With rev-vdW-DF2+U, we obtain for CrKP2S7 (C2, monoclinic) a largest local magnetic moment (spin contribution) of 3.169 Bohr magnetons.
With PBEsol, we obtain for the (101) surface of Pt3Al (I4/mcm) (8.9 Å film) a computed electronic band gap of 0.00 eV.
With PBEsol, we obtain for a (11-20) film of GaAlAs2 (about 8 Å thick ({110} on the underlying cubic axes), with P for the outermost As) an ionisation energy of 5.40 eV.
Calculations on GeSiO4 (Cmmm) with r2SCAN yield a V/N of 8.6 A^3/atom.
Calculations on AlC3N3Ti8V (P3m1, trigonal) with PET-OMAD-S (machine-learned potential) yield a compression modulus of 183 GPa.
With vdW-DF-C09, we obtain for Bi substituting for Si in Mg2TiSiO6 (R3) (1 in 4) a net spin magnetization integrated over the cell of 0.996 Bohr magnetons and a largest local magnetic moment (spin contribution) of 0.166 Bohr magnetons.
Calculations on CdCl8Li2Na4 (I4/mmm, tetragonal) with SevenNet-0+D3(BJ) (machine-learned potential) (remark: doubtful: the cell and its end members may not have kept one structure) yield a ΔE_mix vs. Fm-3m Na6CdCl8 and Fm-3m Li6CdCl8 of 24.10 meV/atom.
With BLYP, we obtain for CsO6RbSb2 (Fm-3m, cubic) a ΔE_mix vs. Pm-3m CsSbO3 and Pm-3m RbSbO3 of 7.175 meV/atom.
Calculations on CrTe3V (R-3, rhombohedral) with PBEsol (remark: doubtful: it includes the strain energy of another functional's geometry) yield a ΔE_mix vs. R-3 V2Te3 and R-3 Cr2Te3 of 20.43 meV/atom.
With PBE, we obtain for SnSi3Ge4 (P-43m) a V/N of 23.7 A^3/atom.
With rSCAN, we obtain for a 2D sheet of Hf2S6Sn (C2/m, monoclinic) (2L) a hole effective mass (harmonic mean over directions) of 0.433 m₀.
With PBEsol, we obtain for a (110) surface slab of InTe (about 11 Å thick, with cadmium in place of the outermost indium) (remark: doubtful) a D(E) averaged from about 0.2 eV below to about 0.2 eV above EF of 0.394 states/eV per atom.
Calculations on Al2CoNi (P2_1, monoclinic) with vdW-DF2 (remark: doubtful: it includes the strain energy of another functional's geometry) yield a heat of formation of -0.46 eV per atom.
With LDA, we obtain for a neutral Te vacancy defect (Vac_Te) in MoS3TaTe (P3m1, trigonal) (24-atom supercell) (remark: doubtful) a D(E) averaged from about 0.4 eV below to about 0.4 eV above EF of 0.478 states/eV per atom.
Calculations on the (110) surface of Zr2OsCu (P4/mmm) (9.2 Å film) with PBE yield a specific surface energy of 1.60 J/m2.
Calculations on an AgAu3Pd2(100) slab (C2/m, monoclinic) (4.6 Å slab) with EAM (force field) yield a specific surface energy of 1.09 J/m2.
Calculations on Cr3Si-type AsV3 with PBEsol yield a V/N of 12.7 A^3/atom.
With LDA, we obtain for a Ge2N2O(010) slab (Cmc2_1, orthorhombic) (5.8 Å slab) (remark: doubtful: it includes the strain energy of another functional's geometry) a specific surface energy of 1.79 J/m2.
Calculations on an Ir(001) slab (11.6 Å slab) with AM05 (remark: doubtful: it includes the strain energy of another functional's geometry) yield a specific surface energy of 3.22 J/m2.
With PBE, we obtain for HfSnSi2O8 (P1) a hole effective mass (harmonic mean over directions) of 1.775 m₀ and a ΔE_mix vs. C2 SnSiO4 and C2 HfSiO4 of 10.34 meV/atom.
Calculations on CaAgP (P-62m) with PET-MAD-S 1.6 (machine-learned potential) yield a maximum phonon frequency at Γ (simulation cell) of 259.5 cm⁻¹.
Calculations on a (001) surface slab of PbS (about 15 Å thick, with zinc in place of the outermost lead) with HSE06 yield a conduction band minimum below the vacuum level of 5.41 eV.
With PBEsol, we obtain for an Al4Ba(100) slab (I4/mmm, tetragonal) (13.6 Å slab) (remark: doubtful) a D(E) averaged from about 0.2 eV below to about 0.2 eV above EF of 0.374 states/eV per atom.
With PBE+D3(BJ), we obtain for a neutral As-on-Al antisite (As_Al) (next to 1 As and 3 Bi) in Al2AsBi (P3m1, trigonal) (36-atom supercell) (remark: doubtful) a net spin magnetization integrated over the cell of 0.242 Bohr magnetons and a largest local magnetic moment (spin contribution) of 0.066 Bohr magnetons.
Calculations on Rh3Al (P63/mmc) with WC yield a D(E) averaged from about 0.4 eV below to about 0.4 eV above EF of 0.988 states/eV per atom.
With PBEsol, we obtain for Hg replacing Al (Hg_Al) (next to 2 As and 2 P) in Al4As3P (Amm2, orthorhombic) (site fraction 1/32) a substitution energy E_sub of 1.93 eV.
With LDA, we obtain for an Al2AsIn2N3(010) slab (Cm, monoclinic) (5.3 Å slab) (remark: doubtful: it includes the strain energy of another functional's geometry) a specific surface energy of 1.19 J/m2.
With PBEsol, we obtain for the (10-11) surface of NiFe (R-3m) (4.3 Å film) a workfunction of 4.72 eV.
Calculations on C3GeSi2 (P3m1, trigonal) with PBE yield a cell parameter a of 3.150 angstrom and a unit-cell parameter c of 7.720 angstrom.
Calculations on a 2D sheet of gamma-GaSe (1-layer-thick film) with vdW-DF-cx yield a hole effective mass (harmonic mean over directions) of 3.149 m₀.
Calculations on a 2D sheet of CrS2SiTe with SevenNet-l3i5 (machine-learned potential) (remark: not the ground state) yield a heat of formation of -0.48 eV per atom.
With rSCAN, we obtain for the (110) surface of ZnTe (F-43m) (13.1 Å film) an ionisation energy of 5.52 eV. Measurements on it find an ionisation energy of 5.76 eV ((110) face).